α-lithium gallium oxide, -1% uniaxial strain along [0001]; PET-OMat-S (machine-learned potential); E(ε) − E(0) 0.633 meV atom⁻¹; uniaxial normal stress (compression negative) -2.175 GPa
α-molybdenum disilicide; DFT (PBE); volume 13.6 Å3/atom [observed: volume 13.42 Å³/atom (diffraction)]
half-Heusler PtHfGe; DFT (PBEsol) (remark: without LO-TO splitting); top zone-centre optical mode 182 1/cm
Ge2Ga2S5 [P-3m1, No. 164]; optB88-vdW; enthalpy of formation -0.67 eV per atom
PdCo2Fe [P4mm, No. 99]; TPSS; density of states within about 0.2 eV of the Fermi energy 0.825 states/eV per atom; ⟨vF⟩ 3.496 10⁵ m/s; spin polarization near the Fermi level -61.90 %; highest spin moment of any atom 2.828 Bohr magnetons
hcp elemental silver [P63/mmc, No. 194], started as hcp; revPBE (remark: doubtful: it includes the strain energy of another functional's geometry); E − E(P63/mmc) 0.92 meV atom⁻¹
hexagonal lithium zinc antimonide [P63mc, No. 186], at 6 GPa; DFT (PBE) (remark: doubtful); electron band mass 0.32 m_0
ordered Si0.5Ge0.5 [Pm, No. 6], -3% uniaxial strain along [001]; MACE-MPA-0 (machine-learned potential) (remark: without LO-TO splitting); top zone-centre optical mode 416 1/cm [observed: Si0.5Ge0.5 (diamond-type random alloy, Fd-3m): highest zone-centre phonon 490 cm⁻¹ (film, 300 K, Raman scattering)]
Pb2TeS [P-4m2]; DFT (PBE); calculated smallest valence-to-conduction band gap at the same k-point 0.741 eV
CuAl2 [P-3m1, No. 164], +1.5% uniaxial strain along [1-100], other dimensions held; EAM (force field) (remark: doubtful: it relaxed to a cell whose proportions differ from the given one's by over 8%); min. optical phonon freq. at Γ (imag. as negative) 138.8 1/cm
PdCoSi [F-43m, No. 216]; DFT (PBEsol); density of states within about 0.2 eV of the Fermi energy 0.615 states/eV per atom; ⟨vF⟩ 4.274 10⁵ m/s
moissanite-6H (silicon carbide), +2% biaxial strain in the (0001) plane; HSE06@PBE; calculated VBM–CBM gap 2.85 eV [observed: unstrained SiC (6H, P63mc): band gap 2.86 eV (298 K, indirect)]
AlB5As6 [Amm2, No. 38]; r2SCAN+rVV10 (remark: doubtful); density of states within about 0.4 eV of the Fermi energy 0.055 states/eV per atom
Zn4SSeTe2 [P3m1]; Stillinger-Weber (force field); min. optical phonon freq. at Γ (imag. as negative) 49.31 1/cm
WZrLi2O6 [R3, No. 146], -1.5% biaxial strain in the (0001) plane; MACE-MPA-0 (machine-learned potential); volume 11.1 Å3/atom
ordered Ga0.75Al0.25As [Pm, No. 6]; GFN1-xTB (tight binding); volume 23.4 Å3/atom